Task: estimate the hybrid DFT (HSE06) result for Fe2NiAs in I4/mmm, no. 139 (remark: doubtful: it includes the strain energy of another functional's geometry).
Answer: formation energy -0.2 eV per atom

Task: estimate the hybrid DFT (HSE06) result for SrPd4Bi2 in I4/mcm, no. 140.
Answer: formation energy -0.7 eV per atom

Task: estimate the mBEEF result for HfNb5B4 in P4/m, no. 83.
Answer: formation energy -0.6 eV per atom

Task: estimate the hybrid DFT (HSE06) result for TiTaNbRu3 in P4mm, no. 99 (remark: doubtful: it includes the strain energy of another functional's geometry).
Answer: formation energy -0.6 eV per atom

Q: What does DFT (PBEsol) give for SrPtSb in P-6m2, no. 187?
A: The formation energy is -0.9 eV per atom.

Task: estimate the SCAN+rVV10 result for InGaSb2 in Pmc21 (remark: doubtful: it includes the strain energy of another functional's geometry).
Answer: formation energy -0.1 eV per atom

Q: What does PET-OMat-S (machine-learned potential) give for KAuGa2Te4 in I-4, no. 82 (remark: doubtful: it relaxed to a cell whose proportions differ from the given one's by over 8%)?
A: The formation energy is -0.4 eV per atom.

Q: What does DFT (r2SCAN) give for ThTlAuS3 in Cmcm (remark: doubtful: it includes the strain energy of another functional's geometry)?
A: The formation energy is -1.3 eV per atom.

Q: What does DFT (r2SCAN) give for LaZr2Ga2 in I4/mmm, no. 139?
A: The formation energy is -0.5 eV per atom.

Task: estimate the SevenNet-0 (machine-learned potential) result for ScHfIrCu in F-43m, no. 216.
Answer: formation energy -0.7 eV per atom

Q: What does TPSS give for BaCaTe4 in P4/nbm, no. 125 (remark: doubtful: it includes the strain energy of another functional's geometry)?
A: The formation energy is -1.2 eV per atom.

Q: What does hybrid DFT (HSE06) give for copper indium sulfide in Pnma, no. 62?
A: The formation energy is -0.5 eV per atom.
Experimentally, CuInS2 (I-42d) has a formation enthalpy of -222 kJ/mol (give or take 0.034, from 902 to 1,110 K, by Knudsen-cell mass spectrometry).